Calculated properties

r2SCAN+U run on NiPtO4 in Cmmm, no. 65 finished: Pt–O nearest-neighbor distance = 1.90 Å, Ni–O nearest-neighbor distance = 1.97 Å
r²SCAN run on Mg3Zn8Sn in P3m1, no. 156 finished: R at λ = 450 nm = 84 %, R at λ = 550 nm = 83 %, R at λ = 633 nm = 83 %, R at λ = 650 nm = 83 %
r²SCAN run on BaAl5 in P6/mmm, no. 191 finished: V_zz(Ba) = 3.35 ×10²¹ V/m², (V_xx − V_yy)/V_zz at the Ba site = 0.00, absolute value of the nuclear quadrupole coupling constant of barium = 19.1 MHz, highest pure quadrupole resonance frequency of barium = 9.57 MHz
r²SCAN run on V4GeC2S in P-6m2 finished: average QTAIM atomic volume of V = 8.6 Å³, average QTAIM atomic volume of Ge = 18.9 Å³, average QTAIM atomic volume of C = 11.0 Å³, average QTAIM atomic volume of S = 16.5 Å³
r²SCAN run on Cs2RbPaF8 in I-4m2, no. 119 finished: volume = 21.4 A^3/atom
r²SCAN run on Li5AlO4 in Pmmn, no. 59 finished: average QTAIM atomic volume of Li = 3.0 Å³, average QTAIM atomic volume of Al = 3.5 Å³, average QTAIM atomic volume of O = 18.4 Å³
r²SCAN run on Mn2CoGe in Imm2, no. 44 finished: absolute value of the nuclear quadrupole coupling constant of germanium = 12.3 MHz, highest pure quadrupole resonance frequency of germanium = 2.00 MHz
HSE06 run on AuInS2 in Pccm, no. 49 finished: calculated energy gap = 2.06 eV
r²SCAN run on EuLuSi4N7 in P63mc finished: volume = 11.5 A^3/atom
r2SCAN+rVV10 shifted to the HSE06 gap run on Na3Y2ScSe6 in C2/m, no. 12 finished: calculated absorption onset relative to the band gap = 0.82 eV, photon energy hν at the 10 per micron onset of direct absorption = 3.44 eV, direct absorption coefficient at 589 nm = 0.00 per μm, limiting efficiency of a 0.5-micrometre-thick solar cell based on the direct absorption spectrum = 1.6 %
r²SCAN run on Sc2RhB6 in Pbam finished: unscreened Drude ħω_p = 2.50 eV, minimum unscreened ħω_p over polarizations = 2.40 eV, lowest plasmon energy ħω_pl = 21.99 eV, α_s (opaque sample) = 51 %, fraction of daylight transmitted by a 10-nm-thick film = 26 %, bandwidth of hyperbolic dispersion = 0.00 eV
r²SCAN run on YGa5Al in P4/mmm, no. 123 finished: bandwidth of hyperbolic dispersion = 0.00 eV, mean interband ε″ (800–2500 nm) = 62
r²SCAN run on SrLa5 in P4/mmm finished: color coordinate L* = 84, a* = 1, b* value = -2, CIELAB chroma = 2
r2SCAN+rVV10 run on ReSe2Cl12 in Fdd2, no. 43 finished: volume = 25.3 A^3/atom [lab value: volume = 26.17 Å³/atom (diffraction)]
HSE06 run on PbVO(PO4) in P-1, no. 2 finished: calculated smallest direct gap = 3.01 eV, calculated band gap with SOC = 2.92 eV
r²SCAN run on CrRh5Pt2 in I4/mmm finished: plasma frequency ω_p = 6.68 eV, square root of the mean-square Fermi velocity = 5.07 ×10⁵ m/s, ρλ = 6.00 ×10⁻¹⁶ Ω m², minimum plasma energy ħω_p = 6.03 eV, largest principal plasma frequency = 6.98 eV, ρλ product along the best axis = 5.61 ×10⁻¹⁶ Ω m²